Computed values

crystal  symmetry  case  experimental value  theory  remark  bulk modulus [GPa]
antiperovskite Sr3SnO  Pm-3m, #221  -  -  optB88-vdW  -  50
SnS2  R-3m, #166  at the lattice parameters of SnSe2  SnS2 (berndtite, P-3m1): bulk modulus = 29 GPa (single crystal, linear P-V fit to 5 GPa, static compression)  rev-vdW-DF2  -  12
Sc4FePd2Zn  R-3m, #166  -  -  PET-OMat-S (machine-learned potential)  -  91
Ta3Ru  Pm-3n, #223  -  -  r²SCAN  -  244
Zr3Se2Te4  P-3m1, #164  -  -  HSE06+D3(BJ)  -  38
GeSi8C3  P3m1, #156  -  -  PET-OMAD-S (machine-learned potential)  -  113
Nb2InO6  C2/m  -  -  SevenNet-0 (machine-learned potential)  -  53
MnFe11Ag4Pd2Ni2  I4mm  -  -  PET-OMat-S (machine-learned potential)  -  101
Ti2Pt6B  Fm-3m  -  -  MACE-MPA-0 (machine-learned potential)  -  209
Ir7Mn2  P-31m  -  -  PET-OMat-S (machine-learned potential)  not the ground state  230
Np2Pt2Sn  P4/mbm, #127  -  -  MACE-MPA-0 (machine-learned potential)  -  108
MnCo3Fe2Ni2  P-4m2, #115  -  -  PET-OMat-S (machine-learned potential)  not the ground state  140
ZrTaN2  Pmma, #51  -  -  PET-OMAD-S (machine-learned potential)  -  274
PuAs  Fm-3m, #225  -  bulk modulus = 69 GPa  MACE-MPA-0 (machine-learned potential)  -  72
Au7Al  P-1  -  -  PET-MAD-S 1.6 (machine-learned potential)  doubtful  111
TbPdAl5  P4/mmm, #123  -  -  PBEsol  -  95